Formula, Symmetry, lab value, Functional, Remark, Result
Ta3C, "R-3m, no. 166", -, r2SCAN meta-GGA, -, density 15.30 g/cm³; energy above competing phases 98 meV/atom; cohesive energy 8.30 eV/atom; states at Fermi level 0.44 per eV per atom
HoRu3C, Pm-3m, -, "r2SCAN, for the best-conducting or the mean polarisation", above a zero of ε1 at 1.29 eV that is too damped to count, energy of the lowest plasmon for the best-conducting or the mean polarisation 8.22 eV
Cd4RbP3(10-14) slab, "R-3m, no. 166", -, r2SCAN meta-GGA, -, ionization potential 3.7 eV
In5CsS8, "C2/m, no. 12", -, r2SCAN meta-GGA, -, net magnetic moment 0.0 μB per atom
Y3TlO6, "R-3, no. 148", -, DD-r2SCANH with spin-orbit coupling, -, theoretical band gap 4.6 eV
wurtzite ZnSe, -, "ZnSe (F-43m): thermal conductivity 19 W/(m K) (300 K), thermal conductivity 18 W/(m K) (polycrystal, CVD)", r2SCAN meta-GGA, -, lattice thermal conductivity along a at 300 K by the Boltzmann equation in r2SCAN 16.62 W/(m K); lattice thermal conductivity along b at 300 K by the Boltzmann equation in r2SCAN 16.62 W/(m K); lattice thermal conductivity along c at 300 K by the Boltzmann equation in r2SCAN 17.58 W/(m K); free path beyond which half of the heat is carried at 300 K by the Boltzmann equation in r2SCAN 105.6 nm; mean lattice thermal conductivity with one isotope of each element at 300 K by the Boltzmann equation in r2SCAN 17.92 W/(m K); share of the heat-carrying phonons' scattering that is by four-phonon collisions at 300 K by the Boltzmann equation in r2SCAN 16.5 %
CdSbSe2Cl, "C2/m, no. 12", -, "G₀W₀@r2SCAN, with spin-orbit coupling where it matters, at 300 K", -, density-of-states mass of the holes by G0W0 1.99 mₑ
Pb3GeO5, "P21, no. 4", -, HSE06 hybrid DFT, -, formation energy -1.3 eV per atom